DFT results

Task: estimate the r2SCAN+D3(BJ) result for C2H6Cu [P21/c].
Answer: near-Fermi-level density of states (DOS, window half-width ≈ 0.4 eV) 0.087 states/eV per atom

Task: estimate the LDA result for TiW3S7Se [P3m1].
Answer: near-Fermi-level density of states (DOS, window half-width ≈ 0.4 eV) 0.149 states/eV per atom

Q: What does r2SCAN give for tetragonal NiCo$_2$Al$_3$ [I4/mmm]?
A: The near-Fermi-level density of states (DOS, window half-width ≈ 0.4 eV) is 0.323 states/eV per atom, the spin polarisation in the vicinity of the Fermi level is 33.37 %, the isotropic shear modulus μ (Hill approximation) is 110.2 GPa, the isotropic Young's modulus in the Voigt–Reuss–Hill (VRH) scheme is 273.7 GPa, the elastic tensor component C$_{11}$ is 344.5 GPa and the elastic tensor component C$_{12}$ is 48.16 GPa.

Task: estimate the optB86b-vdW result for monoclinic FeCoPd$_4$Ni$_{10}$ [C2/m].
Answer: near-Fermi-level density of states (DOS, window half-width ≈ 0.4 eV) 1.299 states/eV per atom, spin polarisation in the vicinity of the Fermi level -50.32 % and largest local spin magnetic moment μ$_{spin}$ 2.679 μB

Q: What does PBEsol give for trigonal Mg$_4$Sn$_2$STe$_5$ [P3m1]?
A: The near-Fermi-level density of states (DOS, window half-width ≈ 0.4 eV) is 0.061 states/eV per atom.

Task: estimate the vdW-DF-cx result for monoclinic Ta$_2$MoWSi$_2$C$_6$ [Cm] (+2.4% (001) biaxial strain).
Answer: near-Fermi-level density of states (DOS, window half-width ≈ 0.4 eV) 0.434 states/eV per atom

Task: estimate the PBEsol result for HfZr2PdNi3Sb4 [Pm] (-1.6% biaxial strain in the (001) plane).
Answer: near-Fermi-level density of states (DOS, window half-width ≈ 0.4 eV) 0.495 states/eV per atom, strain energy 5.337 meV/atom and avg. in-plane stress (+ = tension) -2.832 GPa

Task: estimate the rev-vdW-DF2 result for orthorhombic TiMo$_3$Se$_6$Te$_2$ [Imm2] (+1.5% (010) biaxial strain).
Answer: near-Fermi-level density of states (DOS, window half-width ≈ 0.4 eV) 0.446 states/eV per atom, strain energy 4.519 meV/atom and avg. in-plane stress (+ = tension) 2.358 GPa

Task: estimate the rVV10 result for Ag8CuSn3 [P3m1] (at 0.5 GPa) (remark: doubtful).
Answer: near-Fermi-level density of states (DOS, window half-width ≈ 0.4 eV) 0.370 states/eV per atom

Task: estimate the PBEsol result for monoclinic Mn$_3$Pd$_5$ [P2/m].
Answer: near-Fermi-level density of states (DOS, window half-width ≈ 0.4 eV) 0.544 states/eV per atom and largest local spin magnetic moment μ$_{spin}$ 3.819 μB
Experiment gives Mn3Pd5 (orthorhombic, Cmmm) an ordered moment of 3.4 μB (powder, for Mn, other of two inequivalent Mn sites, neutron diffraction).

Task: estimate the PBEsol result for trigonal Nb$_3$Mn$_5$Co$_3$Zn [P3m1] (ε_[0001] = -0.75%, uniaxial).
Answer: near-Fermi-level density of states (DOS, window half-width ≈ 0.4 eV) 1.171 states/eV per atom, spin polarisation in the vicinity of the Fermi level -3.16 %, largest local spin magnetic moment μ$_{spin}$ 0.661 μB, strain energy 0.670 meV/atom and stress along the uniaxial loading direction (positive for tension) -2.144 GPa

Q: What does r2SCAN+rVV10 give for NbRu2CoAl2 [Pmma]?
A: The near-Fermi-level density of states (DOS, window half-width ≈ 0.4 eV) is 0.300 states/eV per atom, the spin polarisation in the vicinity of the Fermi level is 5.08 % and the largest local spin magnetic moment μ$_{spin}$ is 0.450 μB.

Q: What does PBEsol give for trigonal CoPdAu$_2$In [P3m1] (ε_[0001] = +2%, uniaxial)?
A: The near-Fermi-level density of states (DOS, window half-width ≈ 0.4 eV) is 0.938 states/eV per atom, the largest local spin magnetic moment μ$_{spin}$ is 1.867 μB, the strain energy is 3.222 meV/atom and the stress along the uniaxial loading direction (positive for tension) is 2.734 GPa.

Q: What does r2SCAN give for tetragonal Zr$_8$Rh$_2$FeNi [P42$_1$2] (-1.5% (001) biaxial strain)?
A: The near-Fermi-level density of states (DOS, window half-width ≈ 0.4 eV) is 1.035 states/eV per atom, the strain energy is 7.040 meV/atom and the avg. in-plane stress (+ = tension) is -4.017 GPa.

Q: What does PBEsol+SOC give for tetragonal K$_2$TaAlO$_6$ [P4/mmm] (P4/mmm-ordered, unlike-pair fraction 33%) (remark: doubtful)?
A: The near-Fermi-level density of states (DOS, window half-width ≈ 0.4 eV) is 0.630 states/eV per atom.

Task: estimate the PBEsol result for cubic FeNi$_2$Ga [Fm$\bar{3}$m] (ferromagnetic alignment).
Answer: near-Fermi-level density of states (DOS, window half-width ≈ 0.4 eV) 1.003 states/eV per atom, spin polarisation in the vicinity of the Fermi level -52.44 % and largest local spin magnetic moment μ$_{spin}$ 2.734 μB

Task: estimate the HSE06+D3(BJ) result for triclinic C$_{18}$H$_{12}$AuS$_{12}$ [P$\bar{1}$].
Answer: near-Fermi-level density of states (DOS, window half-width ≈ 0.4 eV) 0.074 states/eV per atom

Task: estimate the SOGGA11 result for Co2NiIr2Al5 [P1] (P1 order).
Answer: near-Fermi-level density of states (DOS, window half-width ≈ 0.4 eV) 0.427 states/eV per atom

Task: estimate the optPBE-vdW result for UIr [P21/c] (+4.5% uniaxial strain along [010], other dimensions held).
Answer: near-Fermi-level density of states (DOS, window half-width ≈ 0.4 eV) 2.505 states/eV per atom, spin polarisation in the vicinity of the Fermi level 53.28 % and largest local spin magnetic moment μ$_{spin}$ 1.615 μB
In experiments on unstrained UIr (P21/c), the ordered moment is 0.6 μB (for U).

Task: estimate the mBEEF result for rhombohedral Y$_8$Te$_3$ [R$\bar{3}$m] (P = 8 GPa).
Answer: near-Fermi-level density of states (DOS, window half-width ≈ 0.4 eV) 0.948 states/eV per atom

Q: What does mBEEF give for Mo4Mn5CrCo2 [C2/m]?
A: The near-Fermi-level density of states (DOS, window half-width ≈ 0.4 eV) is 1.070 states/eV per atom.

Task: estimate the r2SCAN result for monoclinic Ti$_2$NbAl$_9$ [C2/m] (+2% (001) biaxial strain).
Answer: near-Fermi-level density of states (DOS, window half-width ≈ 0.4 eV) 0.329 states/eV per atom, strain energy 9.579 meV/atom and avg. in-plane stress (+ = tension) 4.866 GPa

Task: estimate the PBEsol result for hexagonal CaLaGdCu$_6$ [P$\bar{6}$m2].
Answer: near-Fermi-level density of states (DOS, window half-width ≈ 0.4 eV) 0.725 states/eV per atom, spin polarisation in the vicinity of the Fermi level -15.39 % and largest local spin magnetic moment μ$_{spin}$ 7.046 μB

Task: estimate the r2SCAN result for trigonal ZrNbMo$_2$N$_4$ [P$\bar{3}$m1] (remark: doubtful: the average over energy may be far from the value at the Fermi level itself, and can even change the other way).
Answer: near-Fermi-level density of states (DOS, window half-width ≈ 0.4 eV) 0.482 states/eV per atom

Q: What does revTPSS give for cubic MgLaYAl [P$\bar{4}$3m]?
A: The near-Fermi-level density of states (DOS, window half-width ≈ 0.4 eV) is 0.772 states/eV per atom.

Task: estimate the GAM result for tetragonal SrLaCu$_2$Al$_{12}$ [I4/mmm].
Answer: near-Fermi-level density of states (DOS, window half-width ≈ 0.4 eV) 0.332 states/eV per atom

Task: estimate the PBEsol+D3 result for monoclinic C$_6$H$_{10}$Te$_6$ [C2] (P = 6 GPa).
Answer: near-Fermi-level density of states (DOS, window half-width ≈ 0.4 eV) 0.161 states/eV per atom

Task: estimate the vdW-DF-C09 result for monoclinic Ti$_2$NbMoCo$_4$Al$_4$ [Cm].
Answer: near-Fermi-level density of states (DOS, window half-width ≈ 0.4 eV) 0.699 states/eV per atom

Q: What does r2SCAN give for orthorhombic MoCoPt$_2$ [Pmm2] (spiral order, spins rotating in 90° steps)?
A: The near-Fermi-level density of states (DOS, window half-width ≈ 0.4 eV) is 0.645 states/eV per atom and the largest local spin magnetic moment μ$_{spin}$ is 2.171 μB.

Task: estimate the rVV10 result for monoclinic ordered Ta$_{0.8}$Nb$_{0.2}$Se$_2$ [Cm].
Answer: near-Fermi-level density of states (DOS, window half-width ≈ 0.4 eV) 0.656 states/eV per atom

Task: estimate the LDA result for tetragonal Cu$_{12}$In$_3$Sn [P4/mmm].
Answer: near-Fermi-level density of states (DOS, window half-width ≈ 0.4 eV) 0.295 states/eV per atom

Task: estimate the PBEsol result for hexagonal SrRh$_6$Sn$_3$As [P$\bar{6}$m2] (+4.5% [11$\bar{2}$0]/[1$\bar{1}$00] shear strain).
Answer: near-Fermi-level density of states (DOS, window half-width ≈ 0.4 eV) 0.446 states/eV per atom, strain energy 6.851 meV/atom and σ$_{shear}$ 2.796 GPa